First-principles data

When a Ge-for-Ga substitution (site 4 of 6) in ordered GaP0.5As0.5 (space group P3m1) (1 of 18 replaced) is calculated with r2SCAN, the unit-cell edge length a is 3.948 angstrom, the length of lattice vector c is 19.21 angstrom, the average nearest-neighbor distance at the 4-coordinate dopant site is 2.426 angstrom and the lattice volume change on a per-atom basis is 0.640 %.
When a Pb-for-Mg substitution in Mg2InSn (space group Cmmm) (12.5% Pb doping) is calculated with PBE, the unit-cell edge length a is 6.626 angstrom, the cell parameter along the b axis is 8.845 angstrom, the length of lattice vector c is 3.383 angstrom, the average nearest-neighbor distance at the 12-coordinate dopant site is 3.333 angstrom and the lattice volume change on a per-atom basis is 3.598 %.
We ran PBEsol on ordered Si0.5Sn0.5 (space group Cm) and found that its unit-cell edge length a is 7.311 angstrom, its cell parameter along the b axis is 4.221 angstrom and its length of lattice vector c is 17.57 angstrom.
When ordered InP0.2As0.4Sb0.4 (space group R3m) is calculated with PBE, the unit-cell edge length a is 4.470 angstrom, the length of lattice vector c is 54.86 angstrom, the theoretical density is 5.240 g/cm^3, the mean nearest-neighbour (NN) spacing is 2.703 angstrom and the min. internuclear distance is 2.580 angstrom.
We ran PBEsol on AgCuNiSn (space group F-43m) and found that its unit-cell edge length a is 6.162 angstrom, its theoretical density is 9.901 g/cm^3, its mean nearest-neighbour (NN) spacing is 2.668 angstrom and its min. internuclear distance is 2.668 angstrom.
We ran PBEsol on AlB2N2P (space group Imm2) and found that its unit-cell edge length a is 2.558 angstrom, its cell parameter along the b axis is 4.218 angstrom, its length of lattice vector c is 14.54 angstrom, its theoretical density is 2.277 g/cm^3, its mean nearest-neighbour (NN) spacing is 1.601 angstrom and its min. internuclear distance is 1.448 angstrom.
When a Pb-for-Al substitution in ScAlSe3 (space group P3m1) (1 of 7 replaced) is calculated with r2SCAN+D3(BJ), the unit-cell edge length a is 3.898 angstrom, the length of lattice vector c is 9.574 angstrom, the average nearest-neighbor distance at the 4-coordinate dopant site is 2.827 angstrom and the lattice volume change on a per-atom basis is 3.197 %.
When Mg3Zn2CdO6 (space group P31m) is calculated with r2SCAN, the unit-cell edge length a is 5.746 angstrom and the length of lattice vector c is 5.236 angstrom.
We ran PBEsol on GeTi3O8 (space group Immm) and found that its unit-cell edge length a is 5.872 angstrom, its cell parameter along the b axis is 6.434 angstrom and its length of lattice vector c is 6.442 angstrom.
We ran PBEsol on In substituting for Si (site 2 of 2) in SnSiGe2 (space group R3m) (1 in 8) and found that its unit-cell edge length a is 4.134 angstrom, its length of lattice vector c is 40.83 angstrom, its average nearest-neighbor distance at the 4-coordinate dopant site is 2.582 angstrom and its lattice volume change on a per-atom basis is 1.531 %.
When Sn (space group Cmce) is calculated with PBE, the unit-cell edge length a is 10.41 angstrom, the cell parameter along the b axis is 6.645 angstrom, the length of lattice vector c is 6.471 angstrom, the theoretical density is 7.045 g/cm^3, the mean nearest-neighbour (NN) spacing is 3.247 angstrom and the min. internuclear distance is 3.209 angstrom. In the lab, Sn (white tin, I41/amd) shows a density of 7.3 g/cm³ (293 K).
When Ta2NbN3 (space group Amm2) is calculated with r2SCAN, the unit-cell edge length a is 2.885 angstrom, the cell parameter along the b axis is 2.944 angstrom and the length of lattice vector c is 15.30 angstrom.
When a Ca-for-Na substitution in NaCoCl3 (space group Cmcm) (1 of 6 replaced) is calculated with PBEsol, the unit-cell edge length a is 3.601 angstrom, the cell parameter along the b axis is 11.89 angstrom, the length of lattice vector c is 8.916 angstrom, the average nearest-neighbor distance at the 8-coordinate dopant site is 2.859 angstrom and the lattice volume change on a per-atom basis is -0.381 %.
When O substituting for S in ZrSiS (space group Cmme) (under +1.6% of biaxial strain in the (110) plane, 1 in 8) is calculated with PBEsol, the unit-cell edge length a is 4.881 angstrom, the cell parameter along the b axis is 5.050 angstrom, the length of lattice vector c is 8.170 angstrom, the average nearest-neighbor distance at the 5-coordinate dopant site is 2.566 angstrom and the lattice volume change on a per-atom basis is -1.309 %.
We ran PBE+D3(BJ) on SeS (space group P2) and found that its unit-cell edge length a is 4.766 angstrom, its cell parameter along the b axis is 4.132 angstrom, its length of lattice vector c is 7.353 angstrom and its angle β between the conventional lattice vectors a and c is 90.17 °.
We ran PBEsol on Zn substituting for Pt (next to 2 Al, 4 Cu and 6 Pt) in Pt5Cu3Al2 (space group C2/m) (6.67% Zn) and found that its unit-cell edge length a is 4.819 angstrom, its cell parameter along the b axis is 13.82 angstrom, its length of lattice vector c is 4.463 angstrom, its average nearest-neighbor distance at the 12-coordinate dopant site is 2.670 angstrom and its lattice volume change on a per-atom basis is -0.265 %.
We ran PBEsol on CoAuGeSi (space group Pmn21) and found that its unit-cell edge length a is 3.570 angstrom, its cell parameter along the b axis is 5.483 angstrom, its length of lattice vector c is 5.980 angstrom, its theoretical density is 10.12 g/cm^3, its mean nearest-neighbour (NN) spacing is 2.372 angstrom and its min. internuclear distance is 2.365 angstrom.
When SnP3 (space group R-3m) is calculated with PBEsol, the unit-cell edge length a is 7.384 angstrom, the length of lattice vector c is 10.27 angstrom, the theoretical density is 4.348 g/cm^3, the mean nearest-neighbour (NN) spacing is 2.340 angstrom and the min. internuclear distance is 2.234 angstrom. In experiments on it, a = 7.366 Å (XRD) and the density is 4.1 g/cm³ (273 K).
When Ga3As2P (space group I-4m2) is calculated with r2SCAN, the unit-cell edge length a is 3.955 angstrom and the length of lattice vector c is 16.79 angstrom.
We ran r2SCAN on Ga6NP2As3 (space group Cm) and found that its unit-cell edge length a is 14.20 angstrom, its cell parameter along the b axis is 3.820 angstrom, its length of lattice vector c is 9.085 angstrom, its theoretical density is 5.042 g/cm^3, its mean nearest-neighbour (NN) spacing is 2.250 angstrom and its angle β between the conventional lattice vectors a and c is 106.0 °.
We ran PBEsol on Ta4N5 (space group I4/m) and found that its unit-cell edge length a is 6.826 angstrom and its length of lattice vector c is 4.253 angstrom. Experiment gives Ta4N5 (I4/m) a = 6.835, c = 4.272 Å.
When a Mn-for-Cu substitution in CuAl (space group R-3m) (1 of 16 replaced) is calculated with PBEsol, the unit-cell edge length a is 2.742 angstrom, the length of lattice vector c is 12.25 angstrom, the average nearest-neighbor distance at the 12-coordinate dopant site is 2.666 angstrom and the lattice volume change on a per-atom basis is -0.154 %.
When Pt2HgSe3 (space group P-3m1) is calculated with r2SCAN, the unit-cell edge length a is 7.433 angstrom and the length of lattice vector c is 5.396 angstrom. Experimentally, Pt2HgSe3 (P-3m1) has a = 7.348, c = 5.295 Å (powder X-ray diffraction).
We ran LDA on a Sb-for-Te substitution in ordered CdSe0.5Te0.5 (space group P3m1) (1 of 9 replaced) and found that its unit-cell edge length a is 4.355 angstrom, its length of lattice vector c is 7.216 angstrom, its average nearest-neighbor distance at the 4-coordinate dopant site is 2.688 angstrom and its lattice volume change on a per-atom basis is -0.297 %.